Calculated properties

- TaMo$_3$N$_4$ (space group P2/m, no. 10), uniaxial strain ε = +1.5% along [001]: DFT (r2SCAN) calculated band-gap energy 0.0 eV
- Mo$_4$STe$_7$ (space group Pm, no. 6), +3.6% shear deformation between [100] and [001]: TASK calculated band-gap energy 0.8 eV
- ScAlO$_3$ (space group C2/m, no. 12), +0.8% equibiaxial strain in (001): DFT (PBEsol) calculated band-gap energy 4.1 eV
- Ba$_2$ZrTiO$_6$ (space group P4/mmm, no. 123), uniaxial strain ε = +2.4% along [110]: DFT (r2SCAN) calculated band-gap energy 2.1 eV [measured: unstrained Ba2ZrTiO6 (alloy, Pm-3m): band gap 3.3 eV (diffuse reflectance)]
- CaBe$_2$Ge$_2$ (space group P4/nmm, no. 129): r²SCAN+D3(BJ) calculated band-gap energy 0.0 eV
- Lu$_2$O$_3$ (space group R$\bar{3}$, no. 148): PBE0@PBE calculated band-gap energy 6.6 eV [measured: Lu2O3 (Ia-3): band gap 5.5 eV]
- SnPt$_2$S$_3$Se$_3$ (space group P3m1, no. 156), uniaxial strain ε = +1.5% along [11$\bar{2}$0]: PBE0@PBE calculated band-gap energy 1.4 eV
- AgInOS (space group P3m1, no. 156), under an applied pressure of 4 GPa: DFT (PBEsol) calculated band-gap energy 0.0 eV
- Cs$_2$Ag$_2$TiSe$_4$ (space group P4$_2$/mcm, no. 132): DFT-LDA calculated band-gap energy 1.2 eV
- SnGeSiO$_6$ (space group P2, no. 3): DFT (r2SCAN) calculated band-gap energy 3.6 eV
- LaNbS$_4$ (space group Cm, no. 8): DFT (PBE) calculated band-gap energy 0.0 eV
- thortveitite-type Lu$_2$Si$_2$O$_7$: DFT (r2SCAN) calculated band-gap energy 5.4 eV [measured: optical gap 7.15 eV (10 K, exciton peak in synchrotron VUV luminescence excitation)]
- AlIn$_2$Ga$_3$N$_6$ (space group Cm, no. 8), uniaxial strain ε = +1.5% along [100]: DFT-LDA calculated band-gap energy 1.1 eV
- CdZn$_4$S$_5$ (space group I$\bar{4}$m2, no. 119), in the unit cell of CdZn$_4$Se$_5$: hybrid DFT (HSE06) calculated band-gap energy 2.3 eV [measured: CdZn4S5 (alloy, F-43m): band gap 3.25 eV (film, 190 nm, optical absorption)]
- FeB-type HfSi (space group Pnma, no. 62), -1% equibiaxial strain in (001): DFT (PBE) calculated band-gap energy 0.0 eV
- zinc-blende SiC, under an applied pressure of 5 GPa: PBE0@PBE calculated band-gap energy 2.9 eV [measured: SiC (β, sphalerite, F-43m) at ambient pressure: band gap 2.3 eV (298 K)]
- 1T-HfSe2 (space group P-3m1), +1.5% shear strain between [11-20] and [0001]: GW (G0W0 from PBE) calculated band-gap energy 0.9 eV [measured: unstrained HfSe2 (P-3m1): band gap 1.1 eV]
- W$_3$Pt (space group Pm$\bar{3}$m, no. 221): DFT (PBEsol) calculated band-gap energy 0.0 eV
- VPtTe4 (space group P2/m), -1.5% uniaxial strain along [001]: PBE+D3(BJ) calculated band-gap energy 0.0 eV
- Sn$_3$SiGe$_5$C$_9$ (space group P31m, no. 157): DFT (PBEsol) calculated band-gap energy 1.1 eV
- InGaSe$_2$ (space group P3m1, no. 156): r²SCAN+D3(BJ) calculated band-gap energy 0.9 eV
- calcite-type GaBO3 (space group R-3c): HSEsol calculated band-gap energy 6.1 eV
- Zr$_2$VW$_3$ (space group Cmmm, no. 65), in the unit cell of Ta$_2$VW$_3$: DFT-LDA calculated band-gap energy 0.0 eV
- MgZnGe$_2$O$_6$ (space group R3, no. 146), +2% equibiaxial strain in (0001): GW (G0W0 from PBE) calculated band-gap energy 4.6 eV